{"formula": "Ga5Cu3As2Te6", "sg": "I-43m", "xc": "r²SCAN+rVV10", "volume [Å³/atom]": 25.8}
{"formula": "Sn6Ag3Cu3Pt4Sc10Sb4", "sg": "P2", "xc": "r2SCAN meta-GGA", "volume [Å³/atom]": 21.4}
{"formula": "MnFeAl4", "sg": "P4/mmm", "case": "no spin", "xc": "r2SCAN meta-GGA", "volume [Å³/atom]": 12.7}
{"formula": "Chevrel-phase Mo3S4", "case": "NM calculation", "xc": "r2SCAN meta-GGA", "volume [Å³/atom]": 19.3, "measured": "Mo3S4 (R-3): volume 18.99 Å³/atom (diffraction)"}